First-principles data

Hf$_4$C$_3$N [Pm$\bar{3}$m, no. 221]; r2SCAN; density of states within about 0.2 eV of the Fermi level 0.151 states/eV per atom; shear modulus (Hill average) 209.5 GPa; Young's modulus (Hill average) 497.4 GPa; elastic constant C11 562.1 GPa; elastic constant C12 116.1 GPa; elastic constant C44 201.0 GPa
HfTiVN$_3$ [I4mm, no. 107], +2.4% (001) biaxial strain; PBEsol; density of states within about 0.2 eV of the Fermi level 0.588 states/eV per atom; energy relative to the unstrained cell 23.17 meV/atom; mean in-plane stress, positive in tension 14.83 GPa
VWC$_2$ [Pmm2, no. 25]; SCAN; density of states within about 0.2 eV of the Fermi level 0.726 states/eV per atom; mean Fermi velocity 3.044 10⁵ m/s
rock-salt CoO [Fm-3m], on the lattice of FeO; LDA; density of states within about 0.2 eV of the Fermi level 1.870 states/eV per atom; mean Fermi velocity 1.201 10⁵ m/s; spin polarisation near the Fermi level -87.13 %; largest spin moment on one atom 2.508 μB [expt.: unstrained CoO (Fm-3m): ordered moment 3.8 μB (for Co, bulk)]
GeSi3C6 [Cm], +1.2% biaxial strain in the (010) plane; optB88-vdW; density of states within about 0.2 eV of the Fermi level 0.131 states/eV per atom
D023 hafnium trialuminide [I4/mmm, no. 139]; PBEsol; density of states within about 0.2 eV of the Fermi level 0.286 states/eV per atom
WZrS$_4$ [P$\bar{6}$m2, no. 187], +1.5% (0001) biaxial strain; LDA (remark: doubtful: the k-mesh, or the interpolation on it, may be too coarse); density of states within about 0.2 eV of the Fermi level 0.191 states/eV per atom
FeCoMnNi [Pmmm, no. 47], under uniaxial strain of +1% in the [100] direction; PBE; density of states within about 0.2 eV of the Fermi level 1.343 states/eV per atom; mean Fermi velocity 2.595 10⁵ m/s; spin polarisation near the Fermi level 37.64 %; largest spin moment on one atom 1.676 μB
ordered TiSi$_{0.5}$Ge$_{0.5}$ [Pmmm, no. 47]; PBEsol; density of states within about 0.2 eV of the Fermi level 0.578 states/eV per atom
SmCo2Al3 [P6/mmm], +1.5% biaxial strain in the (0001) plane, other dimensions held; PBEsol (remark: doubtful: the cells may be in different spin or electronic states, so their differences needn't come from the stated change); density of states within about 0.2 eV of the Fermi level 2.074 states/eV per atom; spin polarisation near the Fermi level 68.60 %
fcc titanium; LDA; density of states within about 0.2 eV of the Fermi level 1.655 states/eV per atom; mean Fermi velocity 3.614 10⁵ m/s
Fe3Co2Ni [P4/mmm], +3% biaxial strain in the (001) plane; r2SCAN; density of states within about 0.2 eV of the Fermi level 0.809 states/eV per atom; spin polarisation near the Fermi level -64.99 %; largest spin moment on one atom 3.084 μB
bismuth monoselenide (BiSe) [P6$_3$/mmc, no. 194]; LDA; density of states within about 0.2 eV of the Fermi level 0.498 states/eV per atom; mean Fermi velocity 8.517 10⁵ m/s; energy relative to the P-3m1 structure 184.0 meV/atom
Li$_2$AuSb [F$\bar{4}$3m, no. 216]; LDA; density of states within about 0.2 eV of the Fermi level 0.073 states/eV per atom
Cr$_2$CN [R$\bar{3}$m, no. 166], spin-polarized, FM; PBE; density of states within about 0.2 eV of the Fermi level 0.698 states/eV per atom; mean Fermi velocity 2.626 10⁵ m/s; spin polarisation near the Fermi level 33.30 %; largest spin moment on one atom 1.759 μB
vanadium disulfide (VS$_2$) [P$\bar{3}$m1, no. 164]; WC; density of states within about 0.2 eV of the Fermi level 0.678 states/eV per atom; mean Fermi velocity 3.462 10⁵ m/s
MoAg [Cmmm, no. 65], under uniaxial strain of -2.4% in the [100] direction; PBE; density of states within about 0.2 eV of the Fermi level 0.693 states/eV per atom; mean Fermi velocity 5.652 10⁵ m/s; energy relative to the unstrained cell 1.168 meV/atom; uniaxial stress, positive in tension -1.012 GPa
Ti3Co3Ge2Si [P-6], +1.5% shear strain between [11-20] and [1-100]; PBE; density of states within about 0.2 eV of the Fermi level 0.766 states/eV per atom
VNiSi [F$\bar{4}$3m, no. 216]; LDA; density of states within about 0.2 eV of the Fermi level 1.343 states/eV per atom; mean Fermi velocity 1.379 10⁵ m/s; spin polarisation near the Fermi level 79.84 %; largest spin moment on one atom 0.848 μB
sodium (Na) [P6$_3$/mmc, no. 194]; PBEsol; density of states within about 0.2 eV of the Fermi level 0.467 states/eV per atom; mean Fermi velocity 10.52 10⁵ m/s; Drude plasma energy (mean over directions) 6.042 eV; Drude plasma energy (in the basal plane) 6.039 eV; Drude plasma energy (along c) 6.046 eV; resistivity times mean free path, ρλ (mean over directions) 13.92 10⁻¹⁶ Ω m² [expt.: Na (Im-3m): plasma energy 5.7 eV (by fitting optical data), plasma energy 5.91 eV (from optical plasma edge, core polarisation neglected); Na (bcc, Im-3m): plasma energy 5.71 eV (optical)]
HfNb3N4 [R-3m], at 6 GPa; PBEsol; density of states within about 0.2 eV of the Fermi level 0.385 states/eV per atom
Pb₂HfRuO₆ [Fm3̄m, no. 225]; PBE; density of states within about 0.2 eV of the Fermi level 0.281 states/eV per atom; spin polarisation near the Fermi level -92.81 %; largest spin moment on one atom 1.046 μB
rock-salt indium monotelluride, under uniaxial strain of -1% in the [001] direction; PBE+D3(BJ); density of states within about 0.2 eV of the Fermi level 0.467 states/eV per atom; mean Fermi velocity 9.856 10⁵ m/s; energy relative to the unstrained cell 0.882 meV/atom; uniaxial stress, positive in tension -0.934 GPa
In4NAs2Sb [Pmm2]; r2SCAN; density of states within about 0.2 eV of the Fermi level 0.097 states/eV per atom